DFT results

FeIr₄Al₅ (space group P4/mmm, #123)
functional: r2SCAN meta-GGA
ΔEf: -0.89 eV atom⁻¹

Cu₂ZnSnS₄ (CZTS) (space group I-4, #82)
functional: HSE06+D3
ΔEf: -0.58 eV atom⁻¹
measured: formation enthalpy -468 kJ/mol (at 298 K, by reaction calorimetry from simple sulphides)

TiV₂O₄ (space group Imma, #74)
functional: r2SCAN+U
ΔEf: -2.62 eV atom⁻¹

L21 Co₂FeGe
functional: DFT (PBEsol)
max. atomic moment: 2.76 μ_B
volume magnetization μ0M: 1.41 T
spin polarization ratio at the Fermi energy (absolute value): 58 %
energy change from FM to the most stable non-FM ordering: 76 meV per magnetic atom
measured: saturation moment per atom 1.425 μB (full-Heusler)

LaCuOS (lanthanum copper oxysulfide) (space group P4/nmm, #129)
functional: HSE06 hybrid DFT
calculated Eg: 2.89 eV
measured: band gap 3.1 eV

LaNiN (space group P4₂/mmc, #131)
functional: r2SCAN meta-GGA
atomic volume: 16.4 Å3/atom

Cu₂MgGeTe₄ (space group I-42m, #121)
functional: HSE06, with r2SCAN's spin-orbit correction
calculated band gap Eg in the photovoltaic cell: 0.72 eV

Zn₂GeSiP₄ (space group I-4, #82)
functional: the RPA on a reaction (on r2SCAN's orbitals)
RPA energy change ΔE on decomposition yielding solid Zn: 1.07 eV per Zn atom

Ba2HfTiO6 (space group P4mm), (001) surface
functional: r2SCAN meta-GGA
remark: may be polar
surface energy per unit area: 1.30 J m-2

Ag₃F₈ (space group P2₁/c, #14)
functional: r2SCAN+DMFT at 600 K
proportion of the DMFT states at the poorer bandgap edge belonging to one kind of magnetic ion: 4 %

K2SnAs2S6 (space group P-3)
functional: r2SCAN+rVV10
magnetic moment per atom: 0.00 μ_B/atom

BaSc₂F₈ (space group C2, #5)
functional: diffusion Monte Carlo on cohesion (with LDA's fixed nodes)
atomisation energy per atom calculated with diffusion QMC: 5.80 eV atom⁻¹